| Crystal | Space group | System | Functional | Remark | Result | experiment |
|---|---|---|---|---|---|---|
| NiLaO6At | P312, #149 | neutral interstitial H, supercell size: 27 atoms | SCAN0 | doubtful | calculated maximum gap around the Fermi energy 1.920 eV | - |
| monazite-type LaAsO4 | - | neutral missing As atom, supercell size: 24 atoms | r²SCAN+D3(BJ)-ATM | doubtful | calculated maximum gap around the Fermi energy 2.738 eV | - |
| Na2BSO4F3 | P-1, #2 | Pb substitutional on Na (next to 3 F and 3 O), 1 out of 8 | optPBE-vdW | - | calculated maximum gap around the Fermi energy 3.733 eV; calculated energy separation between the highest filled and lowest empty states 0.825 eV | - |
| La2BaO4 | Fd-3m, #227 | - | r²SCAN | - | calculated maximum gap around the Fermi energy 3.950 eV; calculated energy separation between the highest filled and lowest empty states 3.950 eV | - |
| Pb6S5Se | P-3m1, #164 | - | DD-PBE0 | - | calculated maximum gap around the Fermi energy 0.698 eV; calculated energy separation between the highest filled and lowest empty states 0.698 eV | - |
| TiZrO4 | I41md, #109 | - | DD-r²SCANH | - | calculated maximum gap around the Fermi energy 4.275 eV; calculated energy separation between the highest filled and lowest empty states 4.275 eV | TiZrO4 (alloy, Pbcn): band gap 3.65 eV (diffuse reflectance at room temperature) |
| Cd3MgTe4 | I-42m, #121 | neutral missing Te atom, supercell size: 32 atoms | MN15 | - | calculated maximum gap around the Fermi energy 2.503 eV; calculated energy separation between the highest filled and lowest empty states 2.503 eV | - |
| zinc blende ZnS | F-43m, #216 | Be substitutional on Zn, 1 out of 16 | HSE06 | - | calculated maximum gap around the Fermi energy 3.533 eV; calculated energy separation between the highest filled and lowest empty states 3.533 eV | undoped ZnS (cubic, F-43m): band gap 3.8 eV (single crystal) |
| Ga4Al3N7 | R3m | C substituting for N (site 7 of 7), 4.76% C | mBEEF | doubtful | calculated maximum gap around the Fermi energy 2.387 eV | - |
| tusionite (MnB2SnO6) | - | neutral missing Sn atom, supercell size: 40 atoms | HSE06 | - | calculated maximum gap around the Fermi energy 1.671 eV; calculated energy separation between the highest filled and lowest empty states 1.532 eV; net magnetic moment of the simulation cell (spin only) 16 μ_B; maximum atom-resolved spin moment 3.893 μ_B | - |
| AgBF4 | Cmcm | Br substituting for F (site 1 of 2), 1 in 24 | DD-r²SCANH | - | calculated maximum gap around the Fermi energy 7.453 eV; calculated energy separation between the highest filled and lowest empty states 7.453 eV | - |
| Al7P2As5 | I-4m2, #119 | neutral P interstitial, supercell size: 70 atoms | PBEsol+D3(BJ) | doubtful | calculated maximum gap around the Fermi energy 0.600 eV | - |
| Ga7P3As3Sb | Imm2, #44 | Fe substitutional on Ga (site 7 of 7), 1 out of 14 | HSE06 | doubtful | calculated maximum gap around the Fermi energy 0.488 eV | - |
| HgAuKS2 | P-1, #2 | neutral interstitial Ar, supercell size: 30 atoms | r²SCAN | - | calculated maximum gap around the Fermi energy 2.019 eV; calculated energy separation between the highest filled and lowest empty states 2.019 eV | - |
| Mg2SeI2 | - | neutral missing Se atom in a sheet, supercell size: 35 atoms | r²SCAN | - | calculated maximum gap around the Fermi energy 1.665 eV; calculated energy separation between the highest filled and lowest empty states 1.665 eV | - |
| KN2O2SF5 | P21/m, #11 | H substitutional on O (2-fold site), 1 out of 8 | HSE06+D3(BJ) | doubtful: the cell isn't fully relaxed | calculated maximum gap around the Fermi energy 2.437 eV; calculated energy separation between the highest filled and lowest empty states 2.437 eV; net magnetic moment of the simulation cell (spin only) 1 μ_B; maximum atom-resolved spin moment 0.327 μ_B | - |
| Cu2PtC6N8H6 | P-3m1, #164 | neutral missing Cu atom, supercell size: 69 atoms | HSE06+D3(BJ) | - | calculated maximum gap around the Fermi energy 3.359 eV; calculated energy separation between the highest filled and lowest empty states 0.000 eV; net magnetic moment of the simulation cell (spin only) 1 μ_B; maximum atom-resolved spin moment 0.293 μ_B | - |
| GeSi5 | Pmn21, #31 | - | PBEsol | - | calculated maximum gap around the Fermi energy 0.401 eV; calculated energy separation between the highest filled and lowest empty states 0.401 eV | - |
| In3P2O8 | I-43d, #220 | S substitutional on P, 1 out of 8 | mTASK | - | calculated maximum gap around the Fermi energy 4.409 eV; calculated energy separation between the highest filled and lowest empty states 0.000 eV | - |
| scheelite-type MoCaO4 | I41/a, #88 | Lu substitutional on Ca, dopant: Lu, 25% | r²SCAN | - | calculated maximum gap around the Fermi energy 3.351 eV; calculated energy separation between the highest filled and lowest empty states 0.000 eV | undoped MoCaO4 (I41/a): band gap 4.76 eV (single crystal, optical absorption edge) |
| Mg2AlBiO6 | R3 | Ti substituting for Al, 1 in 4 | LAK | - | calculated maximum gap around the Fermi energy 2.029 eV; calculated energy separation between the highest filled and lowest empty states 0.000 eV | - |
| wurtzite-stannite HgCu2GeS4 | - | Br substitutional on S (site 2 of 3), 1 out of 16 | r²SCAN | - | calculated maximum gap around the Fermi energy 0.269 eV; calculated energy separation between the highest filled and lowest empty states 0.000 eV | undoped HgCu2GeS4 (high-temperature orthorhombic, Pmn21): band gap 1.6 eV |
| Cd2Mg2CsAs3 | Pmmm, #47 | Zn substitutional on Cd, 1 out of 8 | M11 | - | calculated maximum gap around the Fermi energy 5.364 eV; calculated energy separation between the highest filled and lowest empty states 5.364 eV | - |
| 1T-TiS2 | - | - | B1WC | - | calculated maximum gap around the Fermi energy 0.629 eV; calculated energy separation between the highest filled and lowest empty states 0.629 eV | band gap 0.2 eV (approximate, degenerate semiconductor) |
| wurtzite GaP | P63mc, #186 | Au substitutional on Ga, 1 out of 18 | PBEsol | - | calculated maximum gap around the Fermi energy 1.023 eV; calculated energy separation between the highest filled and lowest empty states 0.000 eV | GaP (P63mc): band gap 2.19 eV (nanostructure, film, 10 K, photoluminescence excitation) |
| CsICl6 | R-3m, #166 | neutral missing I atom, supercell size: 32 atoms | r²SCAN | doubtful: the cell's symmetry or starting geometry may have kept it from a lower structure | calculated maximum gap around the Fermi energy 0.935 eV; calculated energy separation between the highest filled and lowest empty states 0.025 eV | - |
| Ga3In5Se4S4 | P1, #1 | - | HSE06+D3(BJ) | - | calculated maximum gap around the Fermi energy 1.238 eV; calculated energy separation between the highest filled and lowest empty states 1.238 eV | - |
| Zr2La2O7 pyrochlore | - | C substitutional on O (next to 4 La), 1 out of 28 | DD-RSH-CAM | doubtful: the run may have ended in a false, metastable or unconverged electronic or spin state | calculated maximum gap around the Fermi energy 2.159 eV; calculated energy separation between the highest filled and lowest empty states 0.000 eV | - |
| WCaO4 | C2/c, #15 | - | HSE06 | - | calculated maximum gap around the Fermi energy 5.702 eV; calculated energy separation between the highest filled and lowest empty states 5.702 eV | - |
| Ca2SrTe3 | P-3m1, #164 | Se substitutional on Te (next to 3 Ca and 3 Sr), 1 out of 12 | r²SCAN+D3(BJ) | - | calculated maximum gap around the Fermi energy 2.028 eV; calculated energy separation between the highest filled and lowest empty states 2.028 eV | - |
| ReCl3 | R-3m, #166 | S substitutional on Cl (site 3 of 3), 1 out of 18 | HSE06 | doubtful: the cells may be in different spin or electronic states, so their differences needn't come from the stated change | calculated maximum gap around the Fermi energy 1.311 eV; calculated energy separation between the highest filled and lowest empty states 1.311 eV; maximum atom-resolved spin moment 0.583 μ_B | - |
| Bi2Ag2O2SSe | P4mm, #99 | P substitutional on Se, 1 out of 4 | BEEF-vdW | doubtful: the moment doesn't fit the electron count, so bands are partly filled on this k-mesh | calculated maximum gap around the Fermi energy 0.320 eV; calculated energy separation between the highest filled and lowest empty states 0.000 eV | - |